Simulation summary

mBJ run on MgZnO2 (I41/amd) finished: calculated smallest valence-to-conduction band gap at the same k-point = 5.258 eV; vs expt.: MgZnO2 (alloy, P63mc): band gap = 4.5 eV (film)
WC run on AlB2P2As (I-4m2), +0.5% uniaxial strain along [001] finished: calculated smallest valence-to-conduction band gap at the same k-point = 0.600 eV
HSE06@PBE run on wurtzite zinc selenide (P63mc) finished: calculated smallest valence-to-conduction band gap at the same k-point = 2.428 eV; vs expt.: band gap = 2.8 eV (wurtzite, 300 K, direct)
HSE06@PBE run on cubic gallium phosphide, under an applied pressure of 1.5 GPa finished: calculated smallest valence-to-conduction band gap at the same k-point = 2.963 eV; vs expt.: GaP (F-43m) at ambient pressure: smallest direct gap = 2.77 eV (E0 transition)